Computed values

1. Sc4BiS2 [P21/m, No. 11]: TM density of electronic states g(E) within roughly 0.4 eV on either side of the Fermi level 0.581 states/eV per atom
2. SrGaN [P4/nmm, No. 129], (100) face, 9.4 Å film: WC electron work function 2.9 eV
3. La2Cu3Ge [Fmmm]: r2SCAN cell length a 8.013 angstrom, cell length b 8.658 angstrom, c-axis lattice parameter 14.88 angstrom
4. CaY2ZrO6 [R3, No. 146], Ti(Y) defect (site 2 of 2), 1 in 8: PBEsol+SOC net μ_spin per cell 0.999 Bohr magnetons, largest on-site spin moment 0.737 Bohr magnetons, maximum absolute site-resolved orbital moment m_orb 0.003 Bohr magnetons
5. RuAl2 [I4/mmm, No. 139], Hf(Ru) defect, 1 in 9: PBEsol (remark: doubtful) energy of substitution 3.2 eV
6. MnFeGe [Pnma, No. 62], (001) face, 11.2 Å film: PET-OMat-S (machine-learned potential) surface energy σ 1.7 J m⁻²
7. Pb2Sn2S3Se [R-3m, No. 166], (10-10) face, 4.8 Å film: SOGGA computed E_gap 0.2 eV
8. YScRuAg [P4mm, No. 99]: PET-OMat-S (machine-learned potential) lowest ω_opt(Γ) (< 0 if imaginary) 88.81 1/cm
9. Ta10W [C2/m, No. 12], (100) face, 5.8 Å film: HSE06 electron work function 3.5 eV
10. monoclinic wolframite ScNbO4: optB86b-vdW computed widest DOS gap near the Fermi level E_F 3.555 eV, computed highest occupied to lowest unoccupied eigenvalue gap 3.555 eV [lab value: band gap = 4.8 eV (monoclinic wolframite-type, powder, UV-vis diffuse reflectance)]
11. Ti2ZrMoC4 [R3m], (11-20) surface, 7.8 Å film: r2SCAN surface energy σ 3.2 J m⁻²
12. SnHgS2 [P-3m1, No. 164]: PBEsol shear modulus (VRH average) 13.86 GPa, E_Hill 34.77 GPa, elastic stiffness constant C11 84.66 GPa, elastic stiffness constant C12 23.48 GPa, elastic stiffness constant C13 7.59 GPa, elastic stiffness constant C33 20.19 GPa
13. TaPd3 [P21/m, No. 11], Ni(Pd) defect (site 4 of 4), 1 in 24: rMS-RPBEl (remark: doubtful: it includes the strain energy of another functional's geometry) energy of substitution 0.4 eV
14. Sn4S4Se3Te [Pm, No. 6], neutral Li(i) defect, 24-atom cell, from the pure elements: PET-MAD-S 1.6 (machine-learned potential) (remark: doubtful: it includes the strain energy of another functional's geometry) ΔE_f -2.0 eV
15. WMoSe2Te2 [C2/m, No. 12]: r2SCAN+D3(BJ) hole effective mass m_h* harmonically averaged over directions 1.082 mₑ
16. ScZrPtPd [F-43m], (110) surface, 9.3 Å film: WC electron work function 3.7 eV